First-principles data

Compound, Space group, System, Theory, Remark, Work function [eV], observed
TiTa2Ge6, -, "(001) film, ~14 Å thick ({0001} of the parent hexagonal lattice), outermost Ta replaced by Mo", HSE06, -, 4.50, -
triclinic Ni8SnAs2, #2, "(100) facet, 4.1 Å thick layer", PBEsol, -, 4.69, -
trigonal Ca2Cu3, #164, "(11-20) facet, 8.2 Å thick layer", vdW-DF-cx, -, 2.73, -
tetragonal BaPt4Al4, #87, "(100) facet, 8.7 Å thick layer", PBEsol, -, 4.40, -
tetragonal Mo2IrNiGe2, #115, "(001) facet, 18.9 Å thick layer", HSE06, -, 4.15, -
cubic MgTiIrAl, #216, "(110) facet, 4.4 Å thick layer", WC, -, 4.12, -
Fe2Rh6B, Fm-3m, "(111) surface, 17.9 Å film", HSE06, doubtful, 4.59, -
BaPdP, I41md, "(110) surface, 12.4 Å film", HSE06, -, 3.04, -
kotulskite (PdTe), P63/mmc, "(10-10) surface, 14.4 Å film", HSE03, -, 4.96, -
Nb2Au, -, "(100) film, thickness of about 8 Å, with substitution of the outermost Nb by Zr", r2SCAN, -, 3.56, -
MoVS4, -, "neutral S-site vacancy (next to 1 Mo and 2 V) in a sheet, supercell of 36 atoms", PBEsol, -, 5.73, -
ζ-V4C3, -, "(11-20) facet, 7.2 Å thick layer", LDA, -, 4.23, -
tetragonal NaLi2CrO4, #121, "(100) facet, 7.5 Å thick layer", PBEsol, -, 4.22, -
CaTi2N3, Immm, "(010) surface, 4.1 Å film", PBEsol, -, 2.38, -
Cd5ZnO6, C2/m, "(010) surface, 4.9 Å film", r2SCAN+D3(BJ)-ATM, doubtful, 4.58, -
BaSbAs, P3m1, "(11-20) surface, 12.0 Å film", r2SCAN, -, 3.20, -
rhombohedral TaNbC2, #160, "(11-20) facet, 4.6 Å thick layer", HSE06, -, 3.82, -
tetragonal Cr2Rh3Zn, #123, "(110) facet, 6.3 Å thick layer", r2SCAN, doubtful, 4.53, -
monoclinic Sr2Pt2In, #15, "(010) facet, 11.9 Å thick layer", r2SCAN, -, 3.01, -
Nb2RuTe4, -, "(110) film, slab thickness of about 11 Å, surface indexed in the ordered cell", PBEsol, -, 4.52, -
hexagonal Sc3FeIn3Ge2, #189, "(10-10) facet, 6.1 Å thick layer", HSE06, doubtful, 3.82, -
rhombohedral YInSe3, #160, "sheet, layer count 3", r2SCAN+D3(BJ), doubtful, 3.71, -
LaPt, -, "(110) film, thickness of about 13 Å, with substitution of the outermost La by Sc", BLYP, -, 3.38, -
Ta5Mo2, -, "(0001) film, film thickness ~13 Å, {111}-oriented with respect to the parent cubic axes, W in place of the outermost Ta", LDA, -, 4.43, -
monoclinic PtTa2S6, #12, "sheet, layer count 2", rev-vdW-DF2, -, 5.59, -
Mg2Pt, I4/mcm, "(101) surface, 18.9 Å film", HSE06, -, 3.85, -
tetragonal Zr2AuGe2, #127, "(100) facet, 13.6 Å thick layer", HISS, -, 3.59, -
tetragonal TiNb2Ga2, #127, "(101) facet, 12.4 Å thick layer", optB88-vdW, -, 4.15, -
ZrS, -, "(100) film, about 9 Å thick, with Se for the outermost S", HSE06, -, 3.41, -
tetragonal SnGe4C, #119, "(100) facet, H-capped slab of thickness 5.7 Å", PBEsol, -, 3.98, -
monoclinic MoTe2, -, "sheet, layer number N = 1", r2SCAN+D3(BJ), -, 4.65, "MoTe2 (1T' (monoclinic), P21/m): work function 4.5 eV (film, UPS)"
orthorhombic CaNiGa2, #63, "(001) facet, 17.2 Å thick layer", r2SCAN+rVV10, -, 4.23, -